DFT results

NbZrSi2 (Pmmm, orthorhombic) (pressure: 5 GPa) was studied in r2SCAN, where its N(E) within ~0.2 eV of EF equals 0.505 states/eV per atom. Within PBE+D3(BJ), InBiSb2Te6 (Cm, monoclinic) (-1% [010] uniaxial strain) (remark: doubtful) is found to have a N(E) within ~0.2 eV of EF of 0.082 states/eV per atom. Within PBEsol, anti-Ruddlesden-Popper Ca4P2O (shear strain of +2.25% between the [001] and [110] directions) is found to have a strain energy per atom of 1.371 meV per atom and a τ_shear of 0.920 GPa. Al6SbAs5 (P3m1, trigonal) was studied in PBEsol, where its hole effective mass (harmonic mean over directions) equals 0.279 m_e. Within PBEsol, beta-TaNO (P21/c) is found to have a calculated band gap of 1.9 eV. In experiments on it, the band gap is 2.37 eV (powder, optical). Ta2ScLaS8 (Cm, monoclinic) was studied in HSE06, where its calculated band gap equals 1.5 eV. GaAl2N3 (P3m1) was studied in rSCAN, where its calculated lowest direct bandgap equals 3.678 eV. As measured, GaAl2N3 (alloy, P63mc) has a band gap of 4.87 eV (film, optical transmittance and reflectance). Pt3ScB (Pm-3m, cubic) (in the ScRh3B lattice) was studied in PBEsol (remark: doubtful: the average over energy may be far from the value at the Fermi level itself, and can even change the other way), where its N(E) within ~0.2 eV of EF equals 0.625 states/eV per atom.